DFT results

PbBaOS (R3m, no. 160), +2% uniaxial strain along [0001], other dimensions held by GGA-PBE → electron effective mass m* 0.30 m0
ScInAl2O6 (R3) by GGA-PBEsol → hole effective mass (harmonic mean over directions) 1.706 m0
Bi2RuFeO6 (R3), -0.5% biaxial strain in the (0001) plane by GGA-PBEsol → magnetic moment 0.4 Bohr magnetons per atom
PtSSe, isolated sheet, +2.4% biaxial strain in its plane by GGA-PBEsol → average distance from each atom to its closest neighbor 2.431 Å, thickness between the outermost atoms 2.593 Å, minimum distance from Se to its nearest neighbors 2.495 Å, largest Se–ligand distance in the first coordination shell 2.529 Å
zinc blende AlSb, +1% biaxial strain in the (001) plane by SCAN (remark: doubtful: the result may have an error that comes from the set-up or the analysis) → electron effective mass m* 0.33 m0 [lab value: unstrained AlSb (F-43m): electron mass 0.3 m_e (mean value)]
ordered AlAs₀.₅P₀.₅ (P-4m2, no. 115), -1% uniaxial strain along [110] by MACE-MPA-0 (machine-learned potential) → atomic volume 22 Å³ per atom
BP (P6₃/mmc, no. 194) by HSE06 → theoretical VBM–CBM gap 0.4 eV [lab value: BP (adamantine, F-43m): band gap 2.0 eV (300 K)]
CoFe (R-3m), +0.75% uniaxial strain along [0001] by PET-OMat-S (machine-learned potential) → atomic volume 11 Å³ per atom [lab value: unstrained CoFe (Pm-3m): volume 11.66 Å³/atom (diffraction)]
ReWS₃Te, isolated sheet by r²SCAN → average distance from each atom to its closest neighbor 2.437 Å, thickness between the outermost atoms 3.428 Å, lattice parameter a 3.381 Å, unit-cell parameter b 5.554 Å, avg. NN distance at the Re site (6 neighbors) 2.449 Å
KLi3GeO4 (P-1), -1% biaxial strain in the (001) plane by PBE0@PBE → theoretical minimum direct band gap 6.261 eV
potassium sodium magnesium arsenide (KNaMg₂As₂) (P4mm, no. 99), +1.5% biaxial strain in the (100) plane by PET-OMAD-S (machine-learned potential) → atomic volume 25 Å³ per atom
silver vanadium sulfide (AgVS₃) (R3c, no. 161), on the lattice of AgNbS3 by LDA (remark: doubtful: the gap is so narrow that the bands may be crossed or inverted) → theoretical minimum direct band gap 0.326 eV
4H-SiC by rev-vdW-DF2 → atomic volume 10 Å³ per atom [lab value: SiC (R3m): volume 10.34 Å³/atom (diffraction)]
In₅Sb₄Bi (Cm, no. 8) by PET-OMat-S (machine-learned potential) → VRH shear modulus G 13.95 GPa, E_Hill 36.76 GPa, Poisson's ratio (Voigt–Reuss–Hill average) 0.317, longitudinal sound speed in the polycrystalline material 3.033 km/s, S-wave velocity of the polycrystalline material 1.570 km/s, Debye characteristic temperature from elastic data 156.7 K
C, isolated sheet, -2% uniaxial strain in its plane, at right angles to a shortest lattice vector by GFN1-xTB (tight binding) → strain energy 11.60 meV atom⁻¹, uniaxial stress as force per unit width (positive for tension) -7.157 N/m
Mn-Co-Ag-Sn compound MnCoAgSn (F-43m, no. 216), -1.6% uniaxial strain along [111] by SevenNet-l3i5 (machine-learned potential) → strain energy 1.261 meV atom⁻¹, applied uniaxial stress (σ > 0 for tension) -1.591 GPa
sodium tin oxide (Na₂SnO₂) (P2₁2₁2₁, no. 19) by GGA-PBEsol → Debye characteristic temperature from elastic data 314.3 K
InPN₂ (P3m1, no. 156) by GGA-PBEsol → theoretical VBM–CBM gap 0.0 eV
strontium barium hafnium oxide (SrBaHf₂O₆) (P4/mmm, no. 123) by GGA-PBE → atomic volume 14 Å³ per atom
TaSiCSn (Pmm2, no. 25), -0.5% uniaxial strain along [001] by GGA-PBE → largest Ta–ligand distance in the first coordination shell 3.110 Å
zirconium platinum germanide (ZrPtGe) (F-43m, no. 216) by GLLB-SC → hole effective mass (harmonic mean over directions) 0.374 m0
Sb₂Te₃ (R-3m, no. 166), -1.5% biaxial strain in the (0001) plane, other dimensions held by LDA → theoretical VBM–CBM gap 0.0 eV [lab value: unstrained Sb2Te3 (R-3m): band gap 0.3 eV (300 K)]
Mg₂SiO₄ (P-3m1, no. 164), -1% uniaxial strain along [0001] by rigid-ion Morse (force field) → strain energy 0.961 meV atom⁻¹, applied uniaxial stress (σ > 0 for tension) -2.841 GPa
ordered MoSe₀.₅Te₁.₅ (P3m1, no. 156), -2% uniaxial strain along [0001] by HSE06@PBE → theoretical minimum direct band gap 1.216 eV